Simulation summary

Crystal  Space group  System  Method  Remark  Magnetic moment [μB/atom]  experiment
Pd4Eu2AsP3  Amm2  -  HSEsol  -  1.37  -
Pd-Ni-Ga compound PdNi2Ga  P4/mmm  (110)-plane biaxial strain: +1.6%, cell clamped out of plane  GGA-PBEsol  -  0.19  -
cesium vanadium sulfide (CsVS2)  C2/c  ε_[010] = -2%, uniaxial  GGA-PBEsol  -  0.09  -
Mg2VI6  P-31m  -  rev-vdW-DF2  -  0.33  -
InMn2SbO6  R3  -  GGA-PBEsol  not the ground state  0.99  -
Ti-Au-In compound TiAu3In2  P4/mmm  -  HSE12s  -  0.20  -
copper cadmium gallium oxide (CuCd2GaO4)  I-42m  -  optB86b-vdW  -  0.02  -
Co-Ni-Ru compound Co2NiRu5  I4/mmm  -  MS0  -  0.42  -
ZrVI6  P-31m  -  r2SCAN+D3(BJ)  not the ground state  0.38  -
barium calcium ruthenium oxide (Ba2CaRuO6)  I4/m  -  PBEsol+SOC  not the ground state  0.19  -
vanadium monoxide (VO)  P-62m  -  r2SCAN+SOC  -  0.51  -
MnCuAgSiTe4  I-4  -  r2SCAN+rVV10  -  0.62  -
spinel copper(II) gallate  Fd-3m  -  PBEsol+SOC  -  0.14  -
Mg2EuAs2  P-3m1  -0.5% biaxial strain in the (0001) plane  LDA  -  1.39  -
NiCuGe3O8  Cm  (100) biaxial strain, ε = -0.75%  HISS  -  0.23  -
cadmium manganese telluride (CdMnTe2)  Pmm2  -  HISS  not the ground state  1.25  -
thallium manganese tin selenide (Tl2MnSnSe4)  I-42m  -  LDA  -  0.00  -
chromium tin oxide (CrSnO2)  P6_3/mmc  -  BLYP  -  0.74  -
barium lanthanum ruthenium oxide (Ba2LaRuO6)  R-3  ε_[0001] = +1%, uniaxial  r²SCAN  not the ground state  0.30  -
L21 AlCo2Ta  -  -  r2SCAN+SOC  -  0.50  saturation moment per atom = 0.375 μB
FeAl  Pm-3m  -  HSE  -  0.39  -
YMoSi  P4/nmm  -  HSE  -  0.15  -
Heusler FeCo2Si  -  ε_[001] = -2.4%, uniaxial  r²SCAN  -  1.49  unstrained FeCo2Si (L2_1 Heusler, Fm-3m): saturation moment per atom = 1.492 μB (5 K, SQUID magnetometry)
Co-Pd compound CoPd7  I4/mmm  -  PBEsol+SOC  -  0.53  -